DFT results

K2SnCl6 in Fm-3m (+2.4% uniaxial strain along [110], other dimensions held) was studied in GW (G0W0 from PBE), where its theoretical band gap equals 4.7 eV.
A sheet of PdPtSe2S2 was studied in optB88-vdW, where its theoretical band gap equals 1.1 eV.
Sn4S5Se3 in R3m (-2.25% uniaxial strain along [1-100]) was studied in DFT (PBEsol), where its theoretical band gap equals 0.3 eV. When unstrained SnS1.25Se0.75 (alloy, P-3m1) is measured, the optical gap is 1.71 eV (300 K, piezoreflectance).
Sb2NAs in P-4m2, #115 was studied in HSEsol, where its theoretical band gap equals 0.0 eV.
LuTiNbAl in Pmm2, #25 was studied in LAK, where its theoretical band gap equals 0.0 eV.
CuGaO2 in P3m1, #156 was studied in PW91, where its theoretical band gap equals 0.0 eV. Experimentally, CuGaO2 (Pna21) has a band gap of 1.47 eV (powder, diffuse reflectance absorption edge).
Within DFT-LDA, GeSSe in P6_3mc, #186 is found to have a theoretical band gap of 0.0 eV.
MgBe2P2 in P-3m1, #164 (under uniaxial strain of -0.8% in the [11-20] direction) was studied in HSE06@PBE, where its theoretical band gap equals 1.2 eV.
Si2N2O in Cmc21 was studied in HSE06@PBE, where its theoretical band gap equals 6.5 eV.
ScCu2InO4 in C2/m, #12 (-1.5% (001) biaxial strain) was studied in DFT (PBEsol), where its theoretical band gap equals 1.2 eV.
Zr2SnSiO8 in I-4m2, #119 (+2% (001) biaxial strain) was studied in HSE06@PBE, where its theoretical band gap equals 5.1 eV.
Within GW (G0W0 from PBE), zinc-blende ZnO is found to have a theoretical band gap of 1.7 eV. Measurements on it find a band gap of 3.27 eV (zinc blende).
Within DFT-LDA, Al3NPAs in P3m1 (-2.4% biaxial strain in the (0001) plane) is found to have a theoretical band gap of 0.0 eV.
Within HSE06@PBE, In2Al2S5O in C2, #5 (under uniaxial strain of -1% in the [100] direction) is found to have a theoretical band gap of 1.7 eV.
Within HSE03, Cu2O in Pn-3m, #224 is found to have a theoretical band gap of 1.8 eV. In experiments on it, the band gap is 2.17 eV (cuprite).
Within HSE06@PBE, a sheet of SiPS3 is found to have a theoretical band gap of 2.2 eV.